PBEsol gives CuSrBaAsO (P-1, No. 2) an aggregate shear-wave velocity VS of 2.364 km/s and a Debye temperature from elastic wave velocities of 278.5 K.
HSE06 gives Fe2PtPdNi2 (P4/mmm) (remark: doubtful: it relaxed to a cell whose proportions differ from the given one's by over 8%) an aggregate shear-wave velocity VS of 2.357 km/s and a Debye temperature from elastic wave velocities of 334.3 K.
r2SCAN gives CoCaGe (Pnma, No. 62) (at 6 GPa) an aggregate shear-wave velocity VS of 3.101 km/s and a Debye temperature from elastic wave velocities of 406.3 K.
r2SCAN gives GaScY₂N₄ (Cmmm, No. 65) an aggregate shear-wave velocity VS of 4.238 km/s and a Debye temperature from elastic wave velocities of 597.3 K.
PET-OMAD-S (machine-learned potential) predicts that Ga₃AgAsPSe₂ (P1, No. 1) has an aggregate shear-wave velocity VS of 2.297 km/s and a Debye temperature from elastic wave velocities of 269.6 K.
r2SCAN predicts that InAlSbAs (P3m1) has an aggregate shear-wave velocity VS of 2.478 km/s and a Debye temperature from elastic wave velocities of 267.7 K.
PET-MAD-S 1.6 (machine-learned potential) gives Sb₂AsTe (C2/m, No. 12) (remark: doubtful) an aggregate shear-wave velocity VS of 1.822 km/s and a Debye temperature from elastic wave velocities of 200.9 K.
r2SCAN gives Al₃B₃P₄As₂ (P3m1, No. 156) an aggregate shear-wave velocity VS of 4.705 km/s and a Debye temperature from elastic wave velocities of 606.1 K.
r2SCAN gives Cu₄Sc₃ (I4/mmm, No. 139) an aggregate shear-wave velocity VS of 2.746 km/s and a Debye temperature from elastic wave velocities of 360.5 K.
HSE12s gives ScLiAlSn (Pmmm) an aggregate shear-wave velocity VS of 3.578 km/s and a Debye temperature from elastic wave velocities of 439.1 K.
PBEsol gives MnNbRh2 (P4/mmm) an aggregate shear-wave velocity VS of 2.820 km/s and a Debye temperature from elastic wave velocities of 387.8 K.
r2SCAN predicts that TlKGe₂H₆ (Pm, No. 6) has an aggregate shear-wave velocity VS of 1.167 km/s and a Debye temperature from elastic wave velocities of 150.7 K.
PET-OMAD-S (machine-learned potential) predicts that HfZrTaNbSn2 (Ama2) has an aggregate shear-wave velocity VS of 1.798 km/s and a Debye temperature from elastic wave velocities of 220.6 K.
PBEsol predicts that NiRu₃ (P4/mmm, No. 123) has an aggregate shear-wave velocity VS of 3.748 km/s and a Debye temperature from elastic wave velocities of 532.5 K.
r2SCAN predicts that ordered Al₀.₂₅Ga₀.₇₅N (Pmm2, No. 25) has an aggregate shear-wave velocity VS of 4.616 km/s and a Debye temperature from elastic wave velocities of 683.0 K.
PET-OMAD-S (machine-learned potential) predicts that Cu2CdSnS3Se (Cc) has an aggregate shear-wave velocity VS of 1.810 km/s and a Debye temperature from elastic wave velocities of 218.6 K.
PBEsol predicts that Pd₂Co₇ (P-62m, No. 189) has an aggregate shear-wave velocity VS of 2.391 km/s and a Debye temperature from elastic wave velocities of 354.7 K.
MACE-MPA-0 (machine-learned potential) predicts that ScZrP2 (Imma) has an aggregate shear-wave velocity VS of 4.306 km/s and a Debye temperature from elastic wave velocities of 536.8 K.
r2SCAN gives Fe₂Sr₃O₄Br₂ (I4/mmm, No. 139) (lattice parameters set to Sr₃Fe₂O₄Cl₂ values) an aggregate shear-wave velocity VS of 3.029 km/s and a Debye temperature from elastic wave velocities of 397.3 K.
SevenNet-l3i5 (machine-learned potential) gives BaPtBiO6 (P-31m) an aggregate shear-wave velocity VS of 2.117 km/s and a Debye temperature from elastic wave velocities of 275.1 K.
In the lab, YCu (Pnma) shows a Debye temperature of 260 K (calorimetric, calorimetry 2-80 K). r2SCAN gives YCu (Cmcm) an aggregate shear-wave velocity VS of 1.651 km/s and a Debye temperature from elastic wave velocities of 199.8 K.
PBEsol gives YScSe₃ (P2₁/m, No. 11) an aggregate shear-wave velocity VS of 2.160 km/s and a Debye temperature from elastic wave velocities of 241.8 K.
PET-OMat-S (machine-learned potential) predicts that Al₂CoRh (P4/mmm, No. 123) (P4/mmm site ordering, fraction of unlike pairs = 67%) has an aggregate shear-wave velocity VS of 3.551 km/s and a Debye temperature from elastic wave velocities of 506.2 K.
PET-MAD-S 1.6 (machine-learned potential) gives Sn₂CdPbSe₄ (P-1, No. 2) an aggregate shear-wave velocity VS of 1.879 km/s and a Debye temperature from elastic wave velocities of 208.9 K.
Stillinger-Weber (force field) gives CdHgSSe (I-4m2) an aggregate shear-wave velocity VS of 2.054 km/s and a Debye temperature from elastic wave velocities of 229.1 K.
PBEsol predicts that ordered MnAl₂.₅Ga₀.₅ (Pbam, No. 55) (remark: not the ground state) has an aggregate shear-wave velocity VS of 3.667 km/s and a Debye temperature from elastic wave velocities of 504.1 K.
EAM (force field) gives FePd2PtNi4 (Pm) an aggregate shear-wave velocity VS of 2.119 km/s and a Debye temperature from elastic wave velocities of 307.0 K.
r2SCAN gives AlGa₃BP₅ (R3m, No. 160) an aggregate shear-wave velocity VS of 4.111 km/s and a Debye temperature from elastic wave velocities of 511.8 K.
r2SCAN predicts that VCoTi₂Si₂ (R3m, No. 160) has an aggregate shear-wave velocity VS of 4.042 km/s and a Debye temperature from elastic wave velocities of 551.6 K.
In the lab, AgInTe2 (chalcopyrite, I-42d) shows a Debye temperature of 156 K (calorimetric, 0 K value, low-temperature specific heat). In the lab, AgInTe2 (diamond-like, I-42d) shows a transverse speed of sound of 1.516 km/s (ceramic, ultrasonic resonance interference). SevenNet-l3i5 (machine-learned potential) predicts that AgInTe₂ (silver indium telluride) (P2₁, No. 4) has an aggregate shear-wave velocity VS of 1.356 km/s and a Debye temperature from elastic wave velocities of 138.8 K.
PBEsol predicts that In2Al3As4Sb (Imm2) has an aggregate shear-wave velocity VS of 2.605 km/s and a Debye temperature from elastic wave velocities of 291.1 K.
MACE-MPA-0+D3(BJ) (machine-learned potential) predicts that HfZr2Pt4Bi4 (Aem2) has an aggregate shear-wave velocity VS of 1.766 km/s and a Debye temperature from elastic wave velocities of 203.7 K.